[PET-MAD-S 1.6 (machine-learned potential)] tetragonal ordered Mg0.5Cd0.5Te in P-4m2, -1.5% (001) biaxial strain: κl,avg (300 K) = 6.314 W/(m K), phonon thermal conductivity κph in the plane normal to c at 300 K = 6.474 W/(m K), c-axis component of the lattice thermal conductivity tensor at 300 K = 5.993 W/(m K), κl,avg (300 K, no isotope scattering) = 6.478 W/(m K)
[PET-MAD-S 1.6 (machine-learned potential)] cubic lithium tungstate (Li2WO4) in Fd-3m: κl,avg (300 K) = 1.812 W/(m K), κl,avg (300 K, no isotope scattering) = 1.829 W/(m K)
[PET-OMat-S (machine-learned potential)] chalcopyrite copper indium diselenide in I-42d, 4 GPa: κl,avg (300 K) = 4.808 W/(m K), phonon thermal conductivity κph in the plane normal to c at 300 K = 4.812 W/(m K), c-axis component of the lattice thermal conductivity tensor at 300 K = 4.801 W/(m K), κl,avg (300 K, no isotope scattering) = 4.853 W/(m K); vs measured: CuInSe2 (I-42d) at ambient pressure: thermal conductivity = 0.086 W/(cm K) (273 K), thermal conductivity = 3.7 W/(m K) (298 K); CuInSe2 (chalcopyrite, I-42d) at ambient pressure: thermal conductivity = 0.086 W/(cm K)
[DFT-r2SCAN] cubic calcium magnesium silicide (Ca5Mg3Si4) in P-43m: κl,avg (300 K) = 3.616 W/(m K), κl,avg (300 K, no isotope scattering) = 3.651 W/(m K)
[PET-OMat-S+D3(BJ) (machine-learned potential)] cubic titanium osmium telluride (TiOsTe) in F-43m (remark: doubtful): κl,avg (300 K) = 30.64 W/(m K), κl,avg (300 K, no isotope scattering) = 31.55 W/(m K)
[DFT-r2SCAN] monoclinic SnHf2SiO8 in C2/m (remark: doubtful: two programs disagree under PBEsol): κl,avg (300 K) = 12.17 W/(m K), κl,avg (300 K, no isotope scattering) = 12.28 W/(m K)
[PET-OMat-S (machine-learned potential)] trigonal ordered Ga0.875Al0.125N in P3m1: κl,avg (300 K) = 126.7 W/(m K), phonon thermal conductivity κph in the plane normal to c at 300 K = 148.4 W/(m K), c-axis component of the lattice thermal conductivity tensor at 300 K = 83.35 W/(m K), κl,avg (300 K, no isotope scattering) = 146.7 W/(m K)
[DFT-r2SCAN] LiCaN in P42/mmc: κl,avg (300 K) = 11.28 W/(m K), phonon thermal conductivity κph in the plane normal to c at 300 K = 12.18 W/(m K), c-axis component of the lattice thermal conductivity tensor at 300 K = 9.470 W/(m K), κl,avg (300 K, no isotope scattering) = 11.66 W/(m K)
[PET-OMat-S (machine-learned potential)] rhombohedral yttrium gold sulfide (YAuS2) in R-3m: κl,avg (300 K) = 4.044 W/(m K), phonon thermal conductivity κph in the plane normal to c at 300 K = 3.541 W/(m K), c-axis component of the lattice thermal conductivity tensor at 300 K = 5.051 W/(m K), κl,avg (300 K, no isotope scattering) = 4.050 W/(m K)
[DFT-r2SCAN] Mg3ZnO4 in P-6m2, +2% uniaxial strain along [11-20]: κl,avg (300 K) = 29.52 W/(m K), phonon thermal conductivity κph in the plane normal to c at 300 K = 27.79 W/(m K), c-axis component of the lattice thermal conductivity tensor at 300 K = 33.00 W/(m K), κl,avg (300 K, no isotope scattering) = 30.73 W/(m K)
[DFT-r2SCAN] monoclinic yttrium indium copper oxide (YInCu2O4) in P2/m: κl,avg (300 K) = 12.30 W/(m K), κl,avg (300 K, no isotope scattering) = 12.42 W/(m K)
[PET-MAD-S 1.6 (machine-learned potential)] Al2PAs in P3m1: κl,avg (300 K) = 64.01 W/(m K), phonon thermal conductivity κph in the plane normal to c at 300 K = 70.84 W/(m K), c-axis component of the lattice thermal conductivity tensor at 300 K = 50.36 W/(m K), κl,avg (300 K, no isotope scattering) = 64.01 W/(m K)
[PET-OMAD-S+D3(BJ) (machine-learned potential)] Al3PAs2 in P63mc, -1% uniaxial strain along [1-100]: κl,avg (300 K) = 33.62 W/(m K), phonon thermal conductivity κph in the plane normal to c at 300 K = 36.72 W/(m K), c-axis component of the lattice thermal conductivity tensor at 300 K = 27.44 W/(m K), κl,avg (300 K, no isotope scattering) = 33.62 W/(m K)
[DFT-r2SCAN] orthorhombic AlBP2 in Pmc21: κl,avg (300 K) = 85.43 W/(m K), κl,avg (300 K, no isotope scattering) = 86.53 W/(m K)
[PET-MAD-S 1.6 (machine-learned potential)] α-tin in Fd-3m: κl,avg (300 K) = 17.43 W/(m K), κl,avg (300 K, no isotope scattering) = 18.43 W/(m K); vs measured: Sn (β (white tin), I41/amd): thermal conductivity = 65 W/(m K) (293 K)
[PET-OMat-S (machine-learned potential)] cubic BaSrAlNbO6 in F-43m: κl,avg (300 K) = 5.120 W/(m K), κl,avg (300 K, no isotope scattering) = 5.130 W/(m K)
[DFT-r2SCAN] tetragonal ordered Hg0.5Zn0.5Se in P-4m2, 1.5 GPa: κl,avg (300 K) = 1.692 W/(m K), phonon thermal conductivity κph in the plane normal to c at 300 K = 1.939 W/(m K), c-axis component of the lattice thermal conductivity tensor at 300 K = 1.198 W/(m K), κl,avg (300 K, no isotope scattering) = 1.706 W/(m K)
[PET-OMat-S (machine-learned potential)] tetragonal cadmium silicon phosphide (CdSiP2) in I-42d: κl,avg (300 K) = 11.55 W/(m K), phonon thermal conductivity κph in the plane normal to c at 300 K = 11.88 W/(m K), c-axis component of the lattice thermal conductivity tensor at 300 K = 10.88 W/(m K), κl,avg (300 K, no isotope scattering) = 11.88 W/(m K); vs measured: thermal conductivity = 13.6 W/(m K) (295 K), thermal conductivity = 13.6 W/(m K) (chalcopyrite, single crystal)
[PET-OMAD-S (machine-learned potential)] tetragonal magnesium cadmium sulfide (MgCd2S3) in I-4m2, +1% axial strain in the [001] direction: κl,avg (300 K) = 9.044 W/(m K), phonon thermal conductivity κph in the plane normal to c at 300 K = 9.685 W/(m K), κl,avg (300 K, no isotope scattering) = 9.292 W/(m K)
[DFT-r2SCAN] cubic potassium zinc fluoride: κl,avg (300 K) = 3.307 W/(m K), κl,avg (300 K, no isotope scattering) = 3.319 W/(m K); vs measured: thermal conductivity = 5.5 W/(m K) (295 K)
[DFT-r2SCAN] cubic mercury telluride in F-43m: κl,avg (300 K) = 1.256 W/(m K), κl,avg (300 K, no isotope scattering) = 1.259 W/(m K); vs measured: thermal conductivity = 2 W/(m K) (298 K, undoped)
[DFT-r2SCAN] tetragonal rubidium lithium zinc sulfide (RbLiZnS2) in I-4m2: κl,avg (300 K) = 2.763 W/(m K), phonon thermal conductivity κph in the plane normal to c at 300 K = 3.337 W/(m K), c-axis component of the lattice thermal conductivity tensor at 300 K = 1.615 W/(m K), κl,avg (300 K, no isotope scattering) = 2.814 W/(m K)
[DFT-r2SCAN] tetragonal Zn3S2Te in I-4m2: κl,avg (300 K) = 12.38 W/(m K), phonon thermal conductivity κph in the plane normal to c at 300 K = 14.18 W/(m K), κl,avg (300 K, no isotope scattering) = 13.03 W/(m K)
[DFT-r2SCAN] 15R-zinc sulfide, +3% (0001) biaxial strain (remark: doubtful: a label or description may not fit the structure that was computed): κl,avg (300 K) = 20.83 W/(m K), phonon thermal conductivity κph in the plane normal to c at 300 K = 21.15 W/(m K), c-axis component of the lattice thermal conductivity tensor at 300 K = 20.18 W/(m K), κl,avg (300 K, no isotope scattering) = 21.83 W/(m K); vs measured: unstrained ZnS (F-43m): thermal conductivity = 27 W/(m K) (300 K); unstrained ZnS (phase not stated): thermal conductivity = 0.27 W/(cm K) (300 K, pulse method); unstrained ZnS (wurtzite, P63mc): thermal conductivity = 27 W/(m K) (in the basal plane)